Formula	Symmetry	Case	Functional	Remark	Result	measured
W2MoSi6	C222	(001) surface, 13.1 Å film	DFT-LDA	-	mean distance to the nearest neighbour 2.494 Å; distance between the film's outermost nuclei 11.05 Å; shortest distance between two atoms 2.423 Å	-
FeCdBr4	C2/m	-	rVV10	-	formation energy -0.88 eV per atom	-
PtIn2	Fm-3m	(111) surface, 7.3 Å film	PET-OMAD-S (machine-learned potential)	-	surface energy 0.82 J/m²	-
Y2GeSiO7	Cm	Si_Ge⁰ center, 55-atom cell, from the pure elements	r2SCAN+D3(BJ)	doubtful: it includes the strain energy of another functional's geometry	formation energy -3.72 eV	-
CoZn	P-6m2	(11-20) surface, 3.8 Å film	GGA-PBEsol	-	work function 4.04 eV	-
Ga3Se2S	-	atomically thin sheet	HSE06@PBE	-	computed band gap 3.08 eV	-
Hf2Ge	I4/mcm	-	MACE-MPA-0 (machine-learned potential)	-	volume 19.4 Å³ per atom	-
W2Zr	Fd-3m	Zr_W⁰ center, 24-atom cell	r²SCAN	-	density of states within about 0.4 eV of the Fermi level 0.526 states/eV per atom	-
BiSbTe3	C2/m	neutral Bi vacancy, 30-atom cell	PBEsol+D3(BJ)	-	computed widest gap near the Fermi level 0.260 eV; computed gap between filled and empty levels 0.000 eV	-
CuPt-ordered Ga0.5Al0.5As (11-20)	R3m	18.0 Å film	GGA-PBEsol	-	ionization potential 5.12 eV	-
rock-salt MgSe	Fm-3m	Cu_i⁰ center, 54-atom cell, Se-rich	PBE+D3(BJ)	doubtful: it includes the strain energy of another functional's geometry	formation energy 1.95 eV	-
Ga3InN4	Cm	-	HSE06@PBE	-	computed band gap 1.95 eV	Ga3InN4 (alloy, P63mc): band gap = 2.55 eV (film, 105 nm, 295 K, optical transmission)
cinnabar HgTe	-	I_Te center, 1 in 12	GGA-PBE	-	substitution energy 0.04 eV	-
body-centered cubic Mo	-	-	GGA-PBEsol	-	lattice constant a 3.132 Å; density 10.38 g/cm³; mean distance to the nearest neighbour 2.712 Å; shortest distance between two atoms 2.712 Å	a = 3.147 Å (bcc, 298 K), density = 10.2 g/cm³ (cubic)
Cu2Sb	P4/nmm	-	GGA-PBE	-	density of states within about 0.2 eV of the Fermi level 0.317 states/eV per atom	-
alpha-TeO2 (001)	-	9.3 Å film	r²SCAN	-	ionization potential 5.40 eV	-
Al2GaPSbAs	P1	-	MACE-MPA-0+D3(BJ) (machine-learned potential)	-	formation energy -0.32 eV per atom	-
InBAl2Sb2P2	Pmm2	-	DFT-LDA	doubtful: it includes the strain energy of another functional's geometry	energy of mixing from InBAl2Sb4 and InBAl2P4 in the Pmm2 structure 102.7 meV/atom	-
Ta6C2N	P312	neutral Ta vacancy, 27-atom cell	GGA-PBE	-	mean outward shift of the defect site's first shell of neighbours -0.014 Å; largest shift of a host atom 0.140 Å	-
covellite CuS (0001)	-	21.6 Å film	PBE+D4	-	density of states within about 0.2 eV of the Fermi level 0.250 states/eV per atom	-
CdZnO2	P3m1	(11-20) surface, 6.7 Å film	PBEsol0	-	computed smallest direct gap 2.981 eV	-
zinc-blende AlP (110)	F-43m	5.8 Å film	HSE06@PBE	-	computed band gap 1.12 eV	bulk AlP (F-43m): band gap = 2.45 eV (300 K, indirect absorption edge)
Fe2CoNi	Imm2	(100) surface, 4.9 Å film	r²SCAN	-	computed band gap 0.00 eV	-
ordered Zr0.5Ti0.5Si	Pmc2_1	-	PET-OMat-S (machine-learned potential)	without LO-TO splitting	highest zone-center phonon frequency 416 cm⁻¹	-
RbCs5Cl6	P-3m1	H_i⁰ center, 36-atom cell, from the pure elements	MACE-MPA-0 (machine-learned potential)	-	formation energy 1.68 eV	-
HgZnS2	P3m1	-	Stillinger-Weber (force field)	-	shear modulus (Hill average) 28.08 GPa; Young's modulus (Hill average) 76.04 GPa; elastic constant C11 130.3 GPa; elastic constant C12 67.35 GPa; elastic constant C13 63.88 GPa; elastic constant C33 130.0 GPa	-
Ag	Fm-3m	(001) surface, 12.0 Å film	r²SCAN	-	computed band gap 0.00 eV	bulk Ag (Fm-3m): band gap = 0 eV (a metal, no gap)
ZnHg2Te3 (010)	Imm2	20.6 Å film	GGA-PBEsol	doubtful: it includes the strain energy of another functional's geometry	surface energy 0.18 J/m²	-
Li3As	P6/mmm	(11-20) surface, 6.8 Å film	HSE06@PBE	-	computed band gap 1.24 eV	-
TlKCl2	P4/mmm	-	HSE06@PBE	-	computed band gap 3.60 eV	-
Ge2Si3C3Sn2	P3m1	Li_i⁰ center, 30-atom cell, from the pure elements	r2SCAN+rVV10	doubtful: it includes the strain energy of another functional's geometry	formation energy 0.76 eV	-
Pt3Sc	-	(111)-oriented slab, about 9 Å thick	GGA-PBE	-	computed band gap 0.00 eV	-